WMo2Si6 (001) [C222], 19.7 Å film; PBEsol; E_surf: 2.21 J m-2
MgTe [P6422]; HSE06@PBE; calculated smallest direct gap: 2.468 eV; vs observed: MgTe (F-43m): band gap 3.67 eV (2 K)
HfZrTi2S8 [P3m1], neutral Zr_Ti defect (site 2 of 2), 36-atom cell, from the pure elements; PBE (remark: doubtful: it includes the strain energy of another functional's geometry); defect formation enthalpy ΔH_f: -0.67 eV
ilmenite-type cobalt titanate; PET-OMat-S (machine-learned potential); atomic volume: 10.5 Å^3/atom; vs observed: volume 10.27 Å³/atom (diffraction)
Sn2SeO3 [R-3m], As_Se defect, 1 in 4; HSE06; calculated widest gap in the density of states around E_F: 0.861 eV; calculated energy gap between occupied and unoccupied states: 0.689 eV; M_tot per cell: 1 μ_B; highest spin moment of any atom: 0.333 μ_B
Al3GaN4, sheet; PBEsol; largest normal-mode wavenumber at the simulation cell's Brillouin-zone center: 878.9 cm-1
GeO2 (germanium dioxide), (101) film, about 7 Å thick, with Se for the outermost O; LDA; calculated smallest direct gap: 0.823 eV
MgSiO3 [R3c]; PBEsol; atomic volume: 8.4 Å^3/atom; vs observed: MgSiO3 (Pbca): volume 10.41 Å³/atom (diffraction)
CaCN2 (calcium cyanamide) [R-3m], (11-20) surface, 9.3 Å film; PBE; E_surf: 0.62 J m-2
zinc-blende SiGe (110) [F-43m], 21.8 Å film, hydrogen-capped; PBE; E_vac − E_CBM: 3.65 eV
HfS3 (hafnium trisulfide), As_S defect (4-fold site) in a sheet, 8.33% As; HSE06; workfunction: 5.84 eV
AlGaPAs (010) [Pmc21], 20.4 Å film; PBE (remark: doubtful: it includes the strain energy of another functional's geometry); E_surf: 0.54 J m-2
InTaO4 (indium tantalate) [Cmmm], Sn_In defect, under +2% of biaxial strain in the (100) plane ({110} on the underlying tetragonal axes), 1 in 4; PBE (remark: doubtful); M_tot per cell: 0.232 μ_B; highest spin moment of any atom: 0.047 μ_B
LiBi [P4/mmm], Zn_Li defect, 25% Zn; r2SCAN (remark: doubtful); c-axis lattice parameter: 4.152 angstrom; ΔV_atom/V_atom: 0.242 %
MoGeSi (110) [I4mm], 4.6 Å film; PBEsol; ⟨d_NN⟩: 2.514 angstrom; extent of the slab's atomic coordinates along the surface normal: 2.566 angstrom; smallest interatomic separation: 2.463 angstrom
HfSSe [P3m1], sheet, 2 layers; HSE06; calculated band gap E_g: 1.33 eV